Simulation summary

Within MACE-MPA-0 (machine-learned potential), ordered Hf0.4Zr0.6O2 (I4/mmm, no. 139) is found to have a volume of 11 A^3/atom. Within HSE06@PBE, ordered Na1.5Li1.5Sb (P3m1, no. 156) is found to have a calculated bandgap of 1.5 eV. Within PBEsol, ordered Hf0.125Ti0.875Si (Pm, no. 6) (-2.4% [100] uniaxial strain) is found to have a D(E) averaged from about 0.4 eV below to about 0.4 eV above E_F of 0.395 states/eV per atom. Within PET-OMat-S (machine-learned potential), Hf3NiSi4 (Pm) (+2.25% biaxial strain in the (010) plane) is found to have a volume of 17 A^3/atom. Within LDA, high tridymite (SiO2) (-3% [1-100] uniaxial strain) is found to have a volume of 17 A^3/atom. Experiment gives unstrained SiO2 (P63/mmc) a volume of 15.23 Å³/atom (diffraction). Within PBE+D2, Na2HCl (R-3m) is found to have an average electron effective mass of 0.53 m0. Within HSE06, Al4AsN3 (P-43m, no. 215) is found to have a calculated bandgap of 0.0 eV. LiGaS2 (R3m, no. 160) was studied in SevenNet-0 (machine-learned potential), where its single-crystal elastic constant C44 equals 11.13 GPa. Co3Zn2O8 (P63mc) (-0.5% biaxial strain in the (0001) plane) was studied in r2SCAN, where its ε_⊥ (normal to the (0001) plane) equals 0.538 %. W3MoS4Se4 (P3m1) (+2.4% uniaxial strain along [1-100]) was studied in GFN1-xTB (tight binding) (remark: doubtful), where its average electron effective mass equals 1.02 m0. Within revPBE, TaMo7N8 (P3m1) is found to have a D(E) averaged from about 0.4 eV below to about 0.4 eV above E_F of 0.445 states/eV per atom. MnI2 (C2/m, no. 12) was studied in LDA, where its volume equals 31 A^3/atom. InAuS3 (Cc) (+0.75% biaxial strain in the (001) plane) was studied in PBEsol, where its average electron effective mass equals 0.72 m0. Within PET-OMat-S (machine-learned potential), ZnGeN2 (P3m1) (on the lattice of ZnSiN2) is found to have a lowest Γ-point phonon frequency excluding acoustic modes (imaginary reported as negative) of 85.42 1/cm. ordered In0.25Ga0.75Se (P3m1, no. 156) (-0.5% isotropic strain within the (0001) plane) was studied in PBEsol+D3, where its directionally averaged hole effective mass (harmonic mean) equals 0.176 m0, its strain energy per atom equals 0.472 meV atom⁻¹ and its average in-plane stress (tensile positive) equals -0.546 GPa. Within PBE, Fe3Co2Ni (P4/mmm, no. 123) is found to have a volume of 12 A^3/atom.